r2SCAN meta-GGA predicts that tetragonal GaIn$_2$P$_2$As [I$\bar{4}$m2] has a calculated electronic band gap of 0.84 eV. GGA-PBEsol predicts that trigonal InHgCsBr$_6$ [P312] has a softest optical mode frequency at q = 0 (negative if unstable) of 26.21 cm⁻¹, a mean electronic dielectric constant ε$_∞$ of 3.442 and an isotropically averaged refractive index n(λ → ∞) of 1.855. revTPSS predicts that tetragonal Rh$_2$RuHfB [P4/mmm] has a ΔH$_f$ of -0.68 eV per atom. DFT-LDA gives tetragonal NiMg [P4/mmm] a volume per atom of 13.0 Å3/atom. PET-MAD-S 1.6 (machine-learned potential) predicts that tetragonal ZnIn [I4$_1$/amd] has a volume per atom of 20.0 Å3/atom. HSE06 hybrid DFT predicts that ZrTi2NbN4 [R3m] has a density of states within about 0.2 eV of the Fermi energy of 0.332 states/eV per atom. r2SCAN meta-GGA gives CsMgBiBr6 [P312] a ΔH$_f$ of -1.54 eV per atom. GGA-PBEsol gives rhombohedral In$_4$CdSb$_4$Se [R3m] (remark: without LO-TO splitting) an ω$_{max}$(Γ) of 198 cm⁻¹. r2SCAN meta-GGA gives orthorhombic Ni$_2$Nb [Cmcm] an a of 7.803 Å, a b lattice parameter of 4.491 Å, a c of 4.442 Å, a density of 8.972 g/cm^3, an average nearest-neighbor distance of 2.532 Å and a distance from nickel to the closest atom in its first coordination shell of 2.532 Å. MACE-MPA-0 (machine-learned potential) predicts that stannite HgCu$_2$GeS$_4$ (-2.25% uniaxial strain along [110]) has an E$_{strain}$ of 2.363 meV per atom and a longitudinal stress in uniaxial tension (+) or compression (−) of -1.634 GPa. HSEsol predicts that tetragonal Al$_2$NiPtCo$_2$ [P4mm] (remark: doubtful: the cell isn't fully relaxed) has a magnetic moment per atom of 0.41 Bohr magnetons per atom. r²SCAN+SOC predicts that tetragonal YAg$_5$ [P4/mmm] has a density of states within about 0.2 eV of the Fermi energy of 0.359 states/eV per atom. HSE06+D3 predicts that bismuthinite (Bi2S3) [Pnma] (+3.6% shear strain between [010] and [100]) (remark: without LO-TO splitting) has an ω$_{max}$(Γ) of 315 cm⁻¹. N12 predicts that PtSn4 [Ccce] has a ΔH$_f$ of -0.39 eV per atom. BEEF-vdW predicts that tetragonal Cd$_3$La$_2$Ca [P4/mmm] has a ΔH$_f$ of -0.35 eV per atom. optB88-vdW gives rhombohedral Al$_5$In$_2$Sb$_7$ [R3m] (remark: doubtful: it includes the strain energy of another functional's geometry) a ΔH$_f$ of -0.20 eV per atom. r2SCAN meta-GGA predicts that monoclinic Al$_3$GaSb$_4$ [Cm] has an average of the 4 shortest interatomic distances from the Sb site of 2.673 Å. Experimentally, unstrained Pd (cubic, Fm-3m) has a = 3.89 Å and a density of 12 g/cm³ (293 K). r2SCAN meta-GGA predicts that Pd [Fm-3m] (-0.75% biaxial strain in the (111) plane) has an a of 3.900 Å, a density of 11.92 g/cm^3, an average nearest-neighbor distance of 2.743 Å, a distance from palladium to the closest atom in its first coordination shell of 2.743 Å, a first-shell Pd bond distance (max.) of 2.772 Å and a strain perpendicular to the (111) plane of 0.819 %. r2SCAN meta-GGA predicts that Mg5CdO6 [P-3m1] (on the lattice of Mg5ZnO6) has an average nearest-neighbor distance of 2.089 Å and an average of the 6 shortest interatomic distances from the Cd site of 2.276 Å. GGA-PBEsol gives orthorhombic RuIrSi$_2$ [Pmn2$_1$] a K$_0$ of 250 GPa. r²SCAN+rVV10 gives monoclinic AlBN$_2$ [Pc] (+1.5% uniaxial strain along [001]) a volume per atom of 9.0 Å3/atom. PET-MAD-S 1.6 (machine-learned potential) gives Na2SCl4IBr [I4] (remark: doubtful: the cell is unstable against strain in DFT) an elastic tensor component C$_{11}$ of 28.38 GPa, an elastic tensor component C$_{12}$ of 11.65 GPa, an elastic tensor component C$_{13}$ of 3.87 GPa, an elastic tensor component C$_{33}$ of 46.98 GPa and an elastic tensor component C$_{44}$ of -20.73 GPa. PET-OMat-S+D3(BJ) (machine-learned potential) predicts that rhombohedral Y$_2$GeBr$_2$ [R$\bar{3}$m] has a volume per atom of 28.1 Å3/atom. When ZnTe (P63mc) is measured, the band gap is 2.3 eV (nanostructure, micro-photoluminescence of single nanowires at room temperature). HSE06 hybrid DFT predicts that hexagonal ZnTe [P6$_3$mc] (+1.5% uniaxial strain along [0001]) has a calculated electronic band gap of 2.16 eV.